Computed values

Compound & Symmetry & Case & experimental value & Functional & Result \\
\hline
AgCuAuSn & F-43m & - & - & DFT (PBEsol) & length of lattice vector a 6.481 Å; calculated density 11.88 g/cc; average distance from each atom to its closest neighbor 2.807 Å \\
SnZn2Te3 & P3m1 & at 2 GPa & - & DFT (PBE) & length of lattice vector a 4.299 Å; c-axis length 12.10 Å; calculated density 5.419 g/cc; average distance from each atom to its closest neighbor 2.693 Å; mean bond length between the Sn site and its 4 nearest neighbours 3.085 Å \\
Zr2CSn MAX phase & P63/mmc & -1.5% isotropic strain within the (0001) plane & unstrained Zr2CSn (211 MAX phase, P63/mmc): density 7.16 g/cm³ (theoretical density from lattice parameters); unstrained Zr2CSn (P63/mmc): a = 3.358 Å (powder) & r2SCAN meta-GGA & length of lattice vector a 3.329 Å; c-axis length 14.81 Å; calculated density 7.320 g/cc; average distance from each atom to its closest neighbor 2.502 Å; minimum first-shell coordination distance d_min of Zr 2.302 Å; maximum distance from Zr to its first-shell neighbors 2.302 Å \\
Li6MnV2F18 & P1 & - & - & PBE+U & length of lattice vector a 4.691 Å; lattice parameter b 8.560 Å; c-axis length 8.623 Å \\
Cu3Zn3OS5 & P3m1 & at 2 GPa & - & PBE+D3(BJ) & length of lattice vector a 3.674 Å; c-axis length 17.14 Å; calculated density 4.666 g/cc; average distance from each atom to its closest neighbor 2.135 Å; minimum first-shell coordination distance d_min of S 1.658 Å; maximum distance from S to its first-shell neighbors 2.353 Å \\
KNbH3 & Pm-3m & +2% biaxial strain in the (111) plane & - & DFT (PBE) & length of lattice vector a 4.024 Å; calculated density 3.442 g/cc; average distance from each atom to its closest neighbor 2.173 Å; minimum first-shell coordination distance d_min of H 2.012 Å; maximum distance from H to its first-shell neighbors 2.012 Å; out-of-plane strain ε⊥ for the (111) orientation -0.977 % \\
Mn2V2Ta2O9 & P-3c1 & - & - & PBE+U & length of lattice vector a 5.361 Å; c-axis length 14.40 Å \\
YScInN3 & I4mm & - & - & DFT (PBE) & length of lattice vector a 3.345 Å; c-axis length 14.17 Å; calculated density 6.092 g/cc; average distance from each atom to its closest neighbor 2.279 Å; minimum first-shell coordination distance d_min of Sc 2.235 Å; maximum distance from Sc to its first-shell neighbors 2.365 Å \\
hcp Pd & - & - & Pd (cubic, Fm-3m): density 12 g/cm³ (293 K) & DFT (PBEsol) & length of lattice vector a 2.726 Å; c-axis length 4.563 Å; calculated density 12.04 g/cc; average distance from each atom to its closest neighbor 2.726 Å; minimum pair distance r_min around Pd sites 2.726 Å \\
HfTi4Se10 & P-3m1 & -0.75% [1-100] uniaxial strain & - & PBE+D3(BJ) & length of lattice vector a 3.515 Å; c-axis length 29.45 Å; calculated density 6.082 g/cc; average distance from each atom to its closest neighbor 2.562 Å; minimum first-shell coordination distance d_min of Se 2.544 Å; maximum distance from Se to its first-shell neighbors 2.633 Å \\
In3AlGaAs5 & Cm & -1% [010] uniaxial strain & - & DFT (PBEsol) & length of lattice vector a 21.72 Å; lattice parameter b 4.140 Å; c-axis length 5.949 Å; calculated density 5.265 g/cc; average distance from each atom to its closest neighbor 2.506 Å; minimum first-shell coordination distance d_min of Al 2.453 Å \\
W3MoO12 & Pmm2 & +1.5% uniaxial strain along [010] & - & DFT (PBEsol) & length of lattice vector a 5.263 Å; lattice parameter b 10.76 Å; c-axis length 3.942 Å; calculated density 6.243 g/cc; average distance from each atom to its closest neighbor 1.822 Å; minimum first-shell coordination distance d_min of O 1.716 Å \\